First-principles data

When SrPd2GeP in I4mm is calculated with AM05, the volume per atom is 18.3 Å³ per atom.

When Ba₂SrWO₆ in I4/m is calculated with r2SCAN meta-GGA, the volume per atom is 15.9 Å³ per atom.

When RbK₃Na₂As₂ in P3m1 is calculated with DFT-LDA, the volume per atom is 30.6 Å³ per atom.

When TiMoSi₄C₆ in Pmm2 is calculated with HSE06 hybrid DFT, the volume per atom is 11.1 Å³ per atom.

When Sn₂O₃ (ditin trioxide) in R3̄ ((0001) plane strained biaxially by +1.2%) is calculated with r2SCAN+rVV10, the volume per atom is 17.0 Å³ per atom.

We ran rev-vdW-DF2 on Sc₂HfZn in P4/mmm and found that its volume per atom is 20.7 Å³ per atom.

We ran rMS-RPBEl on Sc₂Se in P6₃/mmc and found that its volume per atom is 23.4 Å³ per atom.

We ran DFT-LDA on MgGeO3 in P21/m and found that its volume per atom is 11.6 Å³ per atom. In the lab, MgGeO3 (C2/c) shows a volume of 10.88 Å³/atom (293 K, diffraction).